First-principles data

Calculations on CuAl2W (P4/mmm, no. 123) with GGA-PBEsol yield a calculated band gap of 0.0 eV.
With DFT-LDA, we obtain for HfBa2S4 (I4/mmm, no. 139) (-2.25% biaxial strain in the (001) plane) a calculated band gap of 0.5 eV.
Calculations on Ga5P3Sb2 (I-4m2, no. 119) (on the lattice of In5P3Sb2) with HSE yield a calculated band gap of 0.0 eV.
Calculations on Al2Ga2AsSb3 (P3m1, no. 156) (-2% biaxial strain in the (11-20) plane) with GGA-PBEsol yield a calculated band gap of 0.0 eV.
Calculations on C3S2 (Cmce, no. 64) with DFT-LDA (remark: doubtful: it relaxed to a cell whose proportions differ from the given one's by over 8%) yield a calculated band gap of 1.3 eV.
Calculations on NiPd5 (P4/mmm, no. 123) with HISS yield a calculated band gap of 0.0 eV.
In experiments on unstrained GaInS3 (P61), the band gap is 2.73 eV (imaging spectroscopic ellipsometry). With MS-B86bl, we obtain for GaInS3 (Cmc2_1, no. 36) (+0.75% biaxial strain in the (010) plane) a calculated band gap of 2.1 eV.
With DFT-LDA, we obtain for Al5AsSb4 (R3m, no. 160) (+1.5% shear strain between [0001] and [11-20]) a calculated band gap of 0.4 eV.
Experiment gives Ti2BaO5 (C2) an optical gap of 3.4 eV (roughly, at an unstated temperature, from the optical absorption edge, on a single crystal). With DSH, we obtain for Ti2BaO5 (Pmmn, no. 59) a calculated band gap of 6.7 eV.
Calculations on Be4Te3S (Pm, no. 6) with r2SCANh yield a calculated band gap of 2.4 eV.
With HSE12s, we obtain for PdPt3Si2 (C222, no. 21) a calculated band gap of 0.0 eV.
Measurements on VLuO4 (I41/amd) find an optical gap of 3.76 eV (at an unstated temperature, by optical absorption, on a single crystal). With r2SCAN+D3(BJ), we obtain for zircon-type VLuO4 (I4_1/amd, no. 141) a calculated band gap of 3.3 eV.
Calculations on Na5HBr3F (Cm, no. 8) with r²SCAN yield a calculated band gap of 4.3 eV.
Calculations on PtPd2In (P4/mmm) with PBEsol+DMFT yield a calculated band gap of 0.0 eV.
Calculations on Ga5InSb6 (P3m1, no. 156) with HSE12s yield a calculated band gap of 0.4 eV.
With GGA-PBEsol, we obtain for Al4P3Sb (Amm2, no. 38) (+2% uniaxial strain along [100], other dimensions held) a calculated band gap of 0.5 eV.
Calculations on In2LiPS2 (I-4m2, no. 119) with HSE yield a calculated band gap of 2.2 eV.
Calculations on Al3InP2Sb2 (Cm, no. 8) with GW (G₀W₀@r2SCAN) yield a calculated band gap of 1.7 eV.
With DFT-LDA, we obtain for CdLiCsTe2 (I-4m2, no. 119) a calculated band gap of 1.5 eV.
With HISS, we obtain for Cd3Mg3S4Te2 (P3m1, no. 156) (on the lattice of Mg3Zn3S4Te2) a calculated band gap of 1.8 eV.
Calculations on B2NP (P3m1, no. 156) (+1% biaxial strain in the (10-10) plane) with HSEsol yield a calculated band gap of 0.8 eV.
With rSCAN, we obtain for half-Heusler TiNiSn (F-43m) a calculated band gap of 0.5 eV.
Calculations on AlGaN2 (P4/nmm, no. 129) (at 2 GPa) with DD-RSH-CAM yield a calculated band gap of 4.1 eV.
Calculations on WSeCl4 (P-1, no. 2) (on the lattice of WSCl4) with HSE06+D3(BJ) yield a calculated band gap of 2.3 eV.